trigonal Be2 N2 Zn1 in No. 164 | HSE06 | mean atomic volume 8.3 A^3/atom
CoO2 in I-42d | r²SCAN+U | mean atomic volume 19.0 A^3/atom; vs experiment: CoO2 (Cm): volume 10.12 Å³/atom (diffraction)
orthorhombic K4 P4 W1 Zn1 in No. 23 | PBE | mean atomic volume 28.5 A^3/atom
MgNiO3 in P6322 | r²SCAN+U | mean atomic volume 9.9 A^3/atom
MoSi2-type Ti2Zn | PBE | mean atomic volume 16.4 A^3/atom
tetragonal Mg1 N2 Sn1 in No. 92 | r2SCAN | mean atomic volume 14.5 A^3/atom
IrTe6I3 in R-3c | r²SCAN+D4 | mean atomic volume 35.0 A^3/atom
α-KTe | r²SCAN+rVV10 | mean atomic volume 41.9 A^3/atom; vs experiment: volume 43.66 Å³/atom (diffraction)
hexagonal Nb3 Sb1 Te3 in No. 176 | r²SCAN+rVV10 | mean atomic volume 25.6 A^3/atom
La4MgO4Te3 in R-3m | r2SCAN | mean atomic volume 23.2 A^3/atom
cubic As1 F6 Li1 in No. 225 | r2SCAN | mean atomic volume 13.2 A^3/atom
triclinic F1 Ni2 O4 P1 in No. 2 | r²SCAN+U | mean atomic volume 11.8 A^3/atom
CeWO3N in Cc | r²SCAN+rVV10 | mean atomic volume 13.8 A^3/atom
tetragonal Ca3 N4 Zn1 in No. 123 | r2SCAN | mean atomic volume 15.3 A^3/atom
rhombohedral As2 Cd1 K4 in No. 166 | r²SCAN+rVV10 | mean atomic volume 37.6 A^3/atom; vs experiment: volume 38.42 Å³/atom (diffraction)
tetragonal Dy1 In5 Rh1 in No. 123 | r2SCAN | mean atomic volume 22.8 A^3/atom
tetragonal Ac1 Ge2 Ir2 in No. 139 | r2SCAN | mean atomic volume 19.8 A^3/atom
trigonal Fe4 K2 O7 in No. 162 | r²SCAN+U+rVV10 | mean atomic volume 12.3 A^3/atom
α-cristobalite SiO2 in P41212 | PBE | mean atomic volume 15.3 A^3/atom; vs experiment: volume 14.27 Å³/atom (296 K, diffraction)
monoclinic Ge1 Li1 Lu1 O4 in No. 13 | r2SCAN | mean atomic volume 10.2 A^3/atom
Ba2ScOsO6 in Cmcm | r2SCAN | mean atomic volume 13.7 A^3/atom
YIrGa2 in Cmcm | r2SCAN | mean atomic volume 18.3 A^3/atom
monoclinic Ba2 Br1 Cu1 O3 in No. 12 | r²SCAN+rVV10 | mean atomic volume 21.5 A^3/atom
cubic SrNbO3 | r2SCAN | mean atomic volume 13.2 A^3/atom; vs experiment: SrNbO3 (Pnma): volume 13.07 Å³/atom (diffraction)
orthorhombic B6 Os1 U2 in No. 55 | r2SCAN | mean atomic volume 10.7 A^3/atom
tetragonal Al1 Ga1 Ge2 Re2 in No. 129 | r2SCAN | mean atomic volume 14.4 A^3/atom
MoOF2 in P2/m | r²SCAN+U | mean atomic volume 15.7 A^3/atom
rhombohedral Li5 Pt3 in No. 166 | r2SCAN | mean atomic volume 13.3 A^3/atom
orthorhombic Bi3 Cs3 Mg2 Zn1 in No. 59 | r²SCAN+rVV10 | mean atomic volume 36.4 A^3/atom
Sr2Ca2Mn3O9 in Imm2 | PBE+U | mean atomic volume 12.8 A^3/atom
hexagonal Na3 Nb1 O4 in No. 186 | r2SCAN | mean atomic volume 15.7 A^3/atom; vs experiment: Na3 Nb1 O4 (C2/m): volume 12.16 Å³/atom (20 K, diffraction)
cubic perovskite EuTiO3 | r2SCAN | mean atomic volume 11.9 A^3/atom; vs experiment: volume 11.91 Å³/atom (diffraction)